Cu4Zn [I4/m] | r2SCAN+D4 | density of states within about 0.2 eV of the Fermi level 0.278 states/eV per atom
pyrite-type germania | GGA-PBE | calculated smallest direct gap 0.791 eV [measured: GeO2 (rutile, P42/mnm): band gap 4.68 eV (10 K, optical absorption)]
monoclinic W2Cr5 [C2/m, #12] | GGA-PBE | calculated band gap 0.00 eV
hexagonal SnWS2Se2 [P-6m2, #187] | rVV10 | density of states within about 0.4 eV of the Fermi level 0.403 states/eV per atom
ScNbPTe2 [R3m], sheet, 2 layers | PBE+D3(BJ) | density of states within about 0.2 eV of the Fermi level 0.703 states/eV per atom
monoclinic ordered In0.4Ga0.6As [Cm, #8] | GGA-PBEsol | lattice constant a 7.141 Å | lattice constant b 4.125 Å | lattice constant c 17.06 Å
monoclinic ordered MoSSe0.5Te0.5 [Pm, #6] | PBE+D3(BJ) | volume 19.7 Å³ per atom
trigonal ordered AlAs0.5Sb0.5 [P3m1, #156], neutral antimony-site vacancy (VSb), 36 atoms/cell | revPBE (remark: doubtful) | net spin moment of the cell 0.313 μB | largest spin moment on one atom 0.019 μB
orthorhombic TiWAl6 [Cmmm, #65], neutral aluminum-site vacancy (VAl) (site 3 of 3), 32-atom cell, chemical potentials of the pure elements | GGA-PBEsol | formation energy 1.69 eV
tetragonal Ta5As4 [I4/m, #87], neutral arsenic-site vacancy (VAs), 27-atom cell, As-rich growth conditions | GGA-PBE (remark: doubtful: it includes the strain energy of another functional's geometry) | formation energy 3.02 eV
monoclinic GST-225 [Cm, #8], neutral antimony-on-germanium antisite defect (SbGe) (site 2 of 2), 36-atom cell, chemical potentials of the pure elements | r2SCAN meta-GGA (remark: doubtful: it includes the strain energy of another functional's geometry) | formation energy 0.02 eV
NbCu2 [Fd-3m], neutral Nb-on-Cu antisite, 24-atom cell, Cu-rich | GGA-PBEsol | formation energy -0.71 eV
rhombohedral GaBSb2(11-20) surface [R3m, #160], 6.1 Å thick film | MS2 | ionization potential 4.17 eV
w-boron nitride(11-20) surface, 7.7 Å thick film | GGA-PBE | calculated smallest direct gap 4.238 eV [measured: BN (hexagonal (layered), P63/mmc): smallest direct gap 6.42 eV (film, 300 K, photocurrent excitation spectroscopy)]
trigonal Nb2O3Se [P3m1, #156], tantalum-for-niobium substitution (TaNb) (3-fold site), 25% Ta-doped, at a (0001) biaxial strain of -3% (ordered structure's axes) | DFT-LDA (remark: doubtful) | density of states within about 0.4 eV of the Fermi level 0.769 states/eV per atom
hexagonal-diamond germanium(11-20) surface [P63/mmc, #194], film thickness: 6.0 Å, termination: H | HSE06 hybrid DFT | ionization potential 5.41 eV
tetragonal VCr2O6(001) surface [P42/mnm, #136], 17.1 Å thick film | RPBE | calculated band gap 0.00 eV
monoclinic ordered CdS0.2Te0.8 [Cm, #8] | r2SCAN meta-GGA | lattice constant a 7.870 Å | lattice constant b 4.543 Å | lattice constant c 18.74 Å
Hf2ZrS3Se3, two-dimensional structure | GGA-PBEsol | electron affinity 5.16 eV
monoclinic ordered YSc0.5In0.5N2 [C2/m, #12], neutral indium-site vacancy (VIn), 32-atom cell, chemical potentials of the pure elements | r2SCAN meta-GGA (remark: doubtful: it includes the strain energy of another functional's geometry) | formation energy 5.62 eV
triclinic ordered LiSn0.75Ge0.25NO [P1, #1] | PBE+D3 | mean electron effective mass 0.32 electron masses
trigonal In2NP(11-20) surface [P3m1, #156], 9.7 Å thick film | GGA-PBEsol | electron affinity 4.79 eV
rhombohedral Li2GeTeO6 [R3, #146], neutral tellurium-site vacancy (VTe), 40-atom cell, chemical potentials of the pure elements | GGA-PBEsol (remark: doubtful: it includes the strain energy of another functional's geometry) | formation energy 10.99 eV
monoclinic ordered Hf0.5Zr0.5S3 [Pm, #6] | PBE+D3(BJ) | mean distance from Hf to its 8 nearest neighbours 2.609 Å | mean distance from Zr to its 8 nearest neighbours 2.622 Å
ilmenite-type lithium tantalate(0001) surface, 4.8 Å thick film | GGA-PBE | surface energy 0.21 J/m²
tetragonal ordered Sn0.75Ge0.25S2 [I-42m, #121] | PBE+D3(BJ) | mean electron effective mass 0.19 electron masses
tetragonal Co2CdSi(110) surface [P4/mmm, #123], 7.9 Å thick film | GGA-PBEsol | work function 4.61 eV
SnBiSbTe4 [R3m], sheet, 2 layers | rev-vdW-DF2 | calculated band gap 0.43 eV
HfZrBr2Cl6 [P1] | r2SCAN meta-GGA (remark: doubtful: it includes the strain energy of another functional's geometry) | energy of mixing from HfZrCl8 and HfZrBr8 in the P2 structure 1.032 meV/atom
rock-salt indium monoselenide(110) surface, 10.5 Å thick film | PW91 | density of states within about 0.2 eV of the Fermi level 0.399 states/eV per atom
hexagonal ordered Mo0.5W0.5S2 [P-6m2, #187], neutral tungsten-site vacancy (VW), 24-atom cell, chemical potentials of the pure elements | GGA-PBE (remark: doubtful: it includes the strain energy of another functional's geometry) | formation energy 6.21 eV
rhombohedral AuAgIn(11-20) surface [R3m, #160], 4.7 Å thick film | GGA-PBEsol | mean distance to the nearest neighbour 2.743 Å | distance between the film's outermost nuclei 3.799 Å | shortest distance between two atoms 2.701 Å